C3H8CuN2O4 (P21/c): calculated and measured properties

Volume
- measured: 8.81 Å³/atom (100 K, diffraction)
- calculated, r²SCAN+rVV10: 8.45 Å³/atom